Task: estimate the r²SCAN result for orthorhombic Nb4CN2 (Cmmm, #65).
Answer: volume 12 Å^3/atom

Q: What does r²SCAN give for orthorhombic ReCoB (Pnma, #62) (without spin polarization)?
A: The volume is 10 Å^3/atom.
In experiments on ReCoB (Pnma), the volume is 9.94 Å³/atom (diffraction).

Task: estimate the an optimally tuned hybrid (PBE-based, with a spin-orbit correction) result for monoclinic Hf2TiS6 (C2/m, #12).
Answer: calculated optimally tuned hybrid-functional separation between the lowest direct gap and the fundamental gap 0.13 eV

Q: What does HSE give for orthorhombic BaFeN3 (Cmcm, #63)?
A: The calculated bandgap is 1.7 eV.

Q: What does G0W0 with spin-orbit coupling give for orthorhombic ZnGa2GeN4 (Pmc21, #26)?
A: The calculated bandgap is 3.3 eV.
Experiment gives ZnGa2GeN4 (alloy, P63mc) a band gap of 3.02 eV.

Q: What does r²SCAN+rVV10 give for PbSe3 (P21/m)?
A: The magnetization M is 0.0 Bohr magnetons per atom.

Task: estimate the r²SCAN result for tetragonal BeP2 (beryllium diphosphide) (I41/a, #88).
Answer: compression modulus 95 GPa

Q: What does HSE give for orthorhombic Ba2CdAsP (Cmc21, #36)?
A: The calculated smallest direct band-gap energy Eg,dir is 1.15 eV.

Task: estimate the r²SCAN, with independent particles result for hexagonal Ta2NbN3 (P-62m, #189).
Answer: k_film(193 nm) 1.89, 193 nm refractive index (RI) of the film 2.57 and absorber thickness for OD = 3 at λ = 193 nm 54 nm

Q: What does HSEsol give for Ag3HgPO4 (P2)?
A: The E_f is -1.0 eV per atom.

Q: What does AMSET without the carriers' screening of phonons (r²SCAN's bands fitted to HSE06's, with spin-orbit coupling) give for tetragonal Cd5OS4 (I-4m2, #119)?
A: The polar optical phonon (POP) fraction of intrinsic hole scattering at 600 K is 91 %, the p-type power factor anisotropy at 600 K (AMSET, best-axis peak over worst-axis value at the same doping) is 4.6, the (S²σ)_max for hole doping along the highest-PF axis (AMSET, T = 600 K) is 10.3 μW/(cm K²), the p-type conductivity at p = 10¹⁹ cm⁻³ and 600 K (AMSET) is 5 S/cm and the AMSET carrier mobility at a p-type doping level of 10¹⁹ cm⁻³ and T = 600 K is 3 cm²/(V s).

Q: What does r²SCAN give for ilmenite-type lithium metatantalate?
A: The shear modulus μ is 40 GPa and the Young's modulus of elasticity is 105 GPa.
When LiTaO3 (R3c) is measured, the Young's modulus is 200 GPa (approximate value). When LiTaO3 (trigonal, R3c) is measured, the shear modulus is 92.02 GPa (298 K, Hill average of measured adiabatic single-crystal elastic constants).

Q: What does HSE give for monoclinic BiScO4 (P2/c, #13)?
A: The magnetization M is 0.0 Bohr magnetons per atom.

Q: What does a calculation of the electrons' pair interaction (RPA screening on LDA's bands, with Morel-Anderson retardation) give for orthorhombic Hf2Zr5NbN8 (Immm, #71)?
A: The μ* (ħω_ph = 25 meV) is 0.09.

Task: estimate the Boltzmann equation in PET-MAD, on a structure that the potential relaxed and DFT didn't result for tetragonal CdAs2 (cadmium diarsenide) (I4122, #98) (temperature: 300).
Answer: coherence fraction κC/κL at 300 K (MLIP, BTE) 2.55 %, 4-phonon scattering normalised by total scattering for heat-transporting modes at 300 K (phonon Boltzmann equation, MLFF) 11.0 %, phonon mean free path at 50% cumulative lattice thermal conductivity at 300 K (BTE, machine-learning potential) 47.7 nm, a-axis lattice thermal conductivity at 300 K (BTE, machine-learned potential) 2.57 W/(m K), lattice thermal conductivity along the b axis at 300 K from the Boltzmann transport equation with a machine-learning potential 2.57 W/(m K) and c-axis lattice thermal conductivity at 300 K from the Boltzmann transport equation with a machine-learned potential 4.51 W/(m K)

Q: What does r²SCAN give for monoclinic Na3Sm4BiRh5Ta3O24 (P21/m, #11)?
A: The crystallographic density Dx is 8.14 g/cm³ and the signed distance to the hull of all other phases (positive above) is 26 meV/atom.